DFT results

According to PET-MAD-S 1.6 (machine-learned potential), tetragonal Ti2PtGe2 (P4/mbm, #127) has an elastic tensor component C44 of 81.08 GPa, a maximum phonon frequency at Γ (simulation cell) of 302.8 1/cm, an isotropic Poisson ratio (VRH) of 0.294, a polycrystalline P-wave velocity of 5.027 km s⁻¹, a transverse sound velocity vt of the polycrystalline aggregate of 2.716 km s⁻¹ and an elastic Debye temperature θD of 359.2 K. At the r²SCAN level, hexagonal CsMnBr3 (P63/mmc, #194) (remark: not the ground state) shows an elastic tensor component C44 of 2.37 GPa, a largest local magnetic moment (spin contribution) of 4.599 Bohr magnetons and an isotropic Poisson ratio (VRH) of 0.320. When it is measured, the C44 is 2.9 GPa (single crystal, 298 K, ultrasonic phase comparison) and the ordered moment is 3.3 μB (for Mn, extrapolated to 0 K, by neutron scattering). According to GFN1-xTB (tight binding), trigonal Sn5Ge3Si4 (P3m1, #156) has an elastic tensor component C44 of 16.70 GPa, an isotropic Poisson ratio (VRH) of 0.333 and a Vickers hardness (empirical model) of 3.521 GPa. According to MACE-MPA-0 (machine-learned potential), rhombohedral Sr2LaSc3Sn2O12 (R3, #146) has an elastic tensor component C44 of 63.34 GPa, a maximum phonon frequency at Γ (simulation cell) of 693.4 1/cm, a SrLa2SnO6–SrSc2SnO6 mixing energy (R3 endmembers as reference) of -16.97 meV/atom, an isotropic Poisson ratio (VRH) of 0.277, a polycrystalline P-wave velocity of 6.311 km s⁻¹ and a transverse sound velocity vt of the polycrystalline aggregate of 3.503 km s⁻¹. At the EAM (force field) level, rhombohedral Ni3CuAl3 (R3m, #160) (remark: doubtful: it relaxed to a cell whose proportions differ from the given one's by over 8%) shows an elastic tensor component C44 of 30.23 GPa, an isotropic Poisson ratio (VRH) of 0.306, a polycrystalline P-wave velocity of 4.380 km s⁻¹, a transverse sound velocity vt of the polycrystalline aggregate of 2.314 km s⁻¹ and an elastic Debye temperature θD of 324.0 K. According to MACE-MPA-0 (machine-learned potential), tetragonal Fe5AlSi4 (P4/mmm, #123) has an elastic tensor component C44 of 154.2 GPa, an isotropic Poisson ratio (VRH) of 0.285, a polycrystalline P-wave velocity of 8.571 km s⁻¹, a transverse sound velocity vt of the polycrystalline aggregate of 4.703 km s⁻¹ and an elastic Debye temperature θD of 714.2 K. According to SevenNet-l3i5 (machine-learned potential), tetragonal TaWGe2Si2 (P4/mmm, #123) has an elastic tensor component C44 of 91.23 GPa, an isotropic Poisson ratio (VRH) of 0.302, a polycrystalline P-wave velocity of 5.390 km s⁻¹, a transverse sound velocity vt of the polycrystalline aggregate of 2.872 km s⁻¹ and an elastic Debye temperature θD of 387.4 K. According to MACE-MPA-0 (machine-learned potential), tetragonal Co3Pt4Ni (I4/mmm, #139) has an elastic tensor component C44 of 128.2 GPa, an isotropic Poisson ratio (VRH) of 0.308, a polycrystalline P-wave velocity of 4.864 km s⁻¹, a transverse sound velocity vt of the polycrystalline aggregate of 2.559 km s⁻¹ and an elastic Debye temperature θD of 357.6 K. According to PET-OMat-S+D3(BJ) (machine-learned potential), Cd3Zn2S3Te2 (I-4m2) has an elastic tensor component C44 of 22.25 GPa, an isotropic Poisson ratio (VRH) of 0.351, a polycrystalline P-wave velocity of 3.867 km s⁻¹, a transverse sound velocity vt of the polycrystalline aggregate of 1.851 km s⁻¹ and an elastic Debye temperature θD of 208.4 K. According to PET-OMat-S (machine-learned potential), tetragonal ZrTiCu (P4/nmm, #129) has an elastic tensor component C44 of 39.85 GPa, an isotropic Poisson ratio (VRH) of 0.352, a polycrystalline P-wave velocity of 4.832 km s⁻¹, a transverse sound velocity vt of the polycrystalline aggregate of 2.306 km s⁻¹ and an elastic Debye temperature θD of 297.5 K. According to MACE-MPA-0 (machine-learned potential), tetragonal ordered Mg0.5Cd0.25Zn0.25Se (I-42m, #121) has an elastic tensor component C44 of 26.14 GPa, an isotropic Poisson ratio (VRH) of 0.327, a polycrystalline P-wave velocity of 4.099 km s⁻¹, a transverse sound velocity vt of the polycrystalline aggregate of 2.080 km s⁻¹ and an elastic Debye temperature θD of 231.5 K. At the PET-MAD-S 1.6 (machine-learned potential) level, tetragonal RhZn8 (I4/mmm, #139) (remark: doubtful: it relaxed to a cell whose proportions differ from the given one's by over 8%) shows an elastic tensor component C44 of 48.49 GPa and an isotropic Poisson ratio (VRH) of 0.391. At the SevenNet-0 (machine-learned potential) level, tetragonal ordered Fe2Ga0.5Al2.5 (P4/mmm, #123) (remark: doubtful: it relaxed to a cell whose proportions differ from the given one's by over 8%) shows an elastic tensor component C44 of 12.91 GPa, an isotropic Poisson ratio (VRH) of 0.393, a polycrystalline P-wave velocity of 5.554 km s⁻¹, a transverse sound velocity vt of the polycrystalline aggregate of 2.333 km s⁻¹ and an elastic Debye temperature θD of 336.8 K. At the GGA-PBEsol level, trigonal TlCrOsO6 (P312, #149) shows an elastic tensor component C44 of 19.06 GPa, a largest local magnetic moment (spin contribution) of 1.733 Bohr magnetons, an isotropic Poisson ratio (VRH) of 0.249, a polycrystalline P-wave velocity of 3.417 km s⁻¹, a transverse sound velocity vt of the polycrystalline aggregate of 1.976 km s⁻¹ and an elastic Debye temperature θD of 271.0 K. At the PET-OMat-S (machine-learned potential) level, tetragonal Sr2Rh4ZnSn3 (P-4m2, #115) shows an elastic tensor component C44 of 27.78 GPa and an isotropic Poisson ratio (VRH) of 0.364. At the PET-MAD-S 1.6 (machine-learned potential) level, trigonal SrSn2Ge2 (P-3m1, #164) shows an elastic tensor component C44 of 27.83 GPa and an isotropic Poisson ratio (VRH) of 0.371. According to GGA-PBEsol, chalcopyrite CdGeAs2 has an elastic tensor component C44 of 38.50 GPa, an isotropic Poisson ratio (VRH) of 0.297, a polycrystalline P-wave velocity of 4.251 km s⁻¹, a transverse sound velocity vt of the polycrystalline aggregate of 2.283 km s⁻¹ and an elastic Debye temperature θD of 259.6 K. Experiment gives it a C44 of 43.2 GPa (single crystal), a Poisson's ratio of 0.32, a longitudinal speed of sound of 3.78 km/s and a Debye temperature of 241 K (chalcopyrite, calorimetric, 0 K value, low-temperature specific heat). At the SevenNet-0 (machine-learned potential) level, LiCu2TaS4 (P-42m) shows an elastic tensor component C44 of 6.24 GPa, a maximum phonon frequency at Γ (simulation cell) of 423.0 1/cm, an isotropic Poisson ratio (VRH) of 0.283, a polycrystalline P-wave velocity of 3.159 km s⁻¹, a transverse sound velocity vt of the polycrystalline aggregate of 1.739 km s⁻¹ and an elastic Debye temperature θD of 201.8 K. According to HSE, trigonal BaZnO2 (P3121, #152) has an elastic tensor component C44 of 41.99 GPa, an isotropic Poisson ratio (VRH) of 0.321, a polycrystalline P-wave velocity of 4.937 km s⁻¹, a transverse sound velocity vt of the polycrystalline aggregate of 2.534 km s⁻¹ and an elastic Debye temperature θD of 329.7 K. At the PET-MAD-S 1.6 (machine-learned potential) level, tetragonal Pb4MgSe5 (I4, #79) shows an elastic tensor component C44 of 12.90 GPa, a maximum phonon frequency at Γ (simulation cell) of 189.0 1/cm, an isotropic Poisson ratio (VRH) of 0.280, a polycrystalline P-wave velocity of 3.168 km s⁻¹, a transverse sound velocity vt of the polycrystalline aggregate of 1.751 km s⁻¹ and an elastic Debye temperature θD of 191.2 K. At the MACE-MPA-0+D3(BJ) (machine-learned potential) level, trigonal AlSiCN (P3m1, #156) shows an elastic tensor component C44 of 102.5 GPa, an isotropic Poisson ratio (VRH) of 0.245, a polycrystalline P-wave velocity of 11.01 km s⁻¹, a transverse sound velocity vt of the polycrystalline aggregate of 6.400 km s⁻¹ and an elastic Debye temperature θD of 969.7 K. At the SevenNet-0 (machine-learned potential) level, Ta6Nb (R-3) shows an elastic tensor component C44 of 16.53 GPa, an isotropic Poisson ratio (VRH) of 0.473, a polycrystalline P-wave velocity of 3.689 km s⁻¹, a transverse sound velocity vt of the polycrystalline aggregate of 0.838 km s⁻¹ and an elastic Debye temperature θD of 108.1 K. At the SevenNet-0 (machine-learned potential) level, tetragonal Na3SbO4 (P4122, #91) shows an elastic tensor component C44 of 53.47 GPa, a maximum phonon frequency at Γ (simulation cell) of 634.8 1/cm, an isotropic Poisson ratio (VRH) of 0.243, a polycrystalline P-wave velocity of 5.385 km s⁻¹, a transverse sound velocity vt of the polycrystalline aggregate of 3.138 km s⁻¹ and an elastic Debye temperature θD of 443.6 K. According to MACE-MPA-0 (machine-learned potential), tetragonal ordered Sr0.75Ca0.25S (P4/mmm, #123) has an elastic tensor component C44 of 28.49 GPa, an isotropic Poisson ratio (VRH) of 0.226, a polycrystalline P-wave velocity of 5.384 km s⁻¹, a transverse sound velocity vt of the polycrystalline aggregate of 3.206 km s⁻¹ and an elastic Debye temperature θD of 353.2 K. According to GGA-PBEsol, rhombohedral K4CdP2 (R-3m, #166) has an elastic tensor component C44 of 5.81 GPa, an isotropic Poisson ratio (VRH) of 0.288, a polycrystalline P-wave velocity of 3.624 km s⁻¹, a transverse sound velocity vt of the polycrystalline aggregate of 1.976 km s⁻¹ and an elastic Debye temperature θD of 200.4 K. According to PET-MAD-S 1.6 (machine-learned potential), tetragonal Y2RhPd (I4/mmm, #139) has an elastic tensor component C44 of 28.27 GPa, an isotropic Poisson ratio (VRH) of 0.333, a polycrystalline P-wave velocity of 4.162 km s⁻¹, a transverse sound velocity vt of the polycrystalline aggregate of 2.082 km s⁻¹ and an elastic Debye temperature θD of 253.3 K. According to PET-OMat-S (machine-learned potential), Hf3Zr3FeSn2 (P-62m) has an elastic tensor component C44 of 73.17 GPa, a maximum phonon frequency at Γ (simulation cell) of 210.7 1/cm, a Zr6FeSn2–Hf6FeSn2 mixing energy (P-62m endmembers as reference) of 24.65 meV/atom, an isotropic Poisson ratio (VRH) of 0.278, a polycrystalline P-wave velocity of 4.369 km s⁻¹ and a transverse sound velocity vt of the polycrystalline aggregate of 2.421 km s⁻¹. According to MACE-MPA-0 (machine-learned potential), rhombohedral Co4Pd2Ni (R3m, #160) has an elastic tensor component C44 of 69.63 GPa, an isotropic Poisson ratio (VRH) of 0.309, a polycrystalline P-wave velocity of 5.526 km s⁻¹, a transverse sound velocity vt of the polycrystalline aggregate of 2.903 km s⁻¹ and an elastic Debye temperature θD of 417.5 K. According to PET-OMat-S (machine-learned potential), tetragonal CoTi2Ge2 (P4/mbm, #127) has an elastic tensor component C44 of 98.56 GPa, an isotropic Poisson ratio (VRH) of 0.256, a polycrystalline P-wave velocity of 6.229 km s⁻¹, a transverse sound velocity vt of the polycrystalline aggregate of 3.567 km s⁻¹ and an elastic Debye temperature θD of 479.2 K. According to SevenNet-0 (machine-learned potential), rhombohedral IrCo7 (R-3m, #166) has an elastic tensor component C44 of 57.32 GPa, an isotropic Poisson ratio (VRH) of 0.358, a polycrystalline P-wave velocity of 5.496 km s⁻¹, a transverse sound velocity vt of the polycrystalline aggregate of 2.583 km s⁻¹ and an elastic Debye temperature θD of 382.3 K. According to EAM (force field), rhombohedral Ag3Cu2Al2 (R3m, #160) has an elastic tensor component C44 of 33.00 GPa, an isotropic Poisson ratio (VRH) of 0.359, a polycrystalline P-wave velocity of 4.710 km s⁻¹, a transverse sound velocity vt of the polycrystalline aggregate of 2.207 km s⁻¹ and an elastic Debye temperature θD of 296.0 K. At the SevenNet-l3i5 (machine-learned potential) level, tetragonal ordered Ta1.5Nb0.5Mn (P4/mmm, #123) shows an elastic tensor component C44 of 11.22 GPa, an isotropic Poisson ratio (VRH) of 0.450, a polycrystalline P-wave velocity of 4.272 km s⁻¹, a transverse sound velocity vt of the polycrystalline aggregate of 1.287 km s⁻¹ and an elastic Debye temperature θD of 173.8 K.